[PBE0@PBE] clinopyroxene MgGeO3 in C2/c, (001) surface, 5.1 Å film: calculated band gap = 5.35 eV; vs observed: bulk MgGeO3 (Pbca): optical gap 5.68 eV (polycrystal, 295 K, diffuse reflectance)
[rev-vdW-DF2] 1T-hafnium(IV) selenide in P-3m1, trigonal, sheet, number of layers: 2: ionization potential (IP) = 5.69 eV